{"compound": "CsRbNiH4", "space_group": "I-4m2", "system": "on the lattice of CsRbPdH4", "method": "HSE06", "computed band gap [eV]": 2.73}
{"compound": "SrGa6", "space_group": "Pm-3m", "system": "on the lattice of KGa6", "method": "HSE06", "computed band gap [eV]": 0.00}
{"compound": "post-perovskite MgGeO3", "space_group": "Cmcm", "method": "N12-SX", "computed band gap [eV]": 5.17, "observed": "MgGeO3 (Pbca): optical gap = 5.68 eV (polycrystal, 295 K, diffuse reflectance)"}
{"compound": "LaLuAl2O6", "space_group": "#155", "method": "LDA", "computed band gap [eV]": 4.83}